## LiAlSiO4 [I-4]
revTPSS results
V/N: 11.6 Å3/atom
expt.: LiAlSiO4 (Pna21): volume 11.54 Å³/atom (diffraction)

## SrCd2PtPb [I4mm]
r2SCAN+SOC results
V/N: 25.7 Å3/atom

## monoclinic BiSb3Se4Te2 [Pm]
HSE06+D3(BJ) results
V/N: 27.4 Å3/atom

## B19 TiAu
DFT (r2SCAN) results
V/N: 16.9 Å3/atom
expt.: TiAu (Pm-3m): volume 17.23 Å³/atom (diffraction)

## hexagonal MnNbAl [P6_3/mmc]
DFT (PBEsol) results
V/N: 14.7 Å3/atom

## tetragonal MgCd2S3 [I-4m2]
DFT-LDA results
V/N: 23.1 Å3/atom

## GaAl2PSb2 [Imm2]
DFT (PBEsol) results
V/N: 25.8 Å3/atom

## monoclinic Ag2W3Mo3O16 [C2]
DFT (PBEsol) results
V/N: 11.5 Å3/atom

## monoclinic NO2 [P21/c], at 6 GPa
HSE06+D3 results
V/N: 10.2 Å3/atom
expt.: NO2 (P21/c) at ambient pressure: volume 13.54 Å³/atom (228 K, diffraction)

## cubic HfIrAl [F-43m]
DFT (PBEsol) results
V/N: 19.1 Å3/atom

## HfPt2In [P4/mmm]
PET-MAD-S 1.6 (machine-learned potential) results
remark: doubtful: it relaxed to a cell whose proportions differ from the given one's by over 8%
V/N: 18.2 Å3/atom

## orthorhombic tellurium [Cmmm]
rev-vdW-DF2 results
V/N: 32.3 Å3/atom
expt.: Te (P3121): volume 34.00 Å³/atom (diffraction)

## tetragonal Ag3CuCl4 [I-42m], biaxially strained by +2.4% in the (100) plane
MACE-MPA-0 (machine-learned potential) results
V/N: 26.0 Å3/atom

## tetragonal Li2InBS4 [I-4]
PET-OMAD-S (machine-learned potential) results
V/N: 18.5 Å3/atom

## monoclinic MoNbCN [P2_1/m]
DFT (PBEsol) results
V/N: 10.6 Å3/atom

## A15 Mo3Ge
hybrid DFT (HSE06) results
V/N: 14.8 Å3/atom

## Zn2SSe [P3m1], at 2 GPa
LDA+U results
V/N: 19.2 Å3/atom

## LaMnSbO6 [P312], -1% biaxial strain in the (10-10) plane
MACE-MPA-0 (machine-learned potential) results
V/N: 13.3 Å3/atom

## tetragonal Sc6GaN7 [I4/mmm]
DFT (PBEsol) results
V/N: 10.9 Å3/atom

## tetragonal Mg4SnSb [P4/mmm]
MACE-MPA-0 (machine-learned potential) results
V/N: 26.3 Å3/atom

## YSc2AlN4 [Pmmm]
PBE0 results
V/N: 11.4 Å3/atom

## tetragonal Hf3Se2 [I4/mmm]
rVV10 results
V/N: 22.0 Å3/atom

## trigonal SrH2S2 [P-3m1]
HSE06+D3(BJ) results
V/N: 20.7 Å3/atom

## AuCd-type MoPt
vdW-DF3-opt2 results
V/N: 15.1 Å3/atom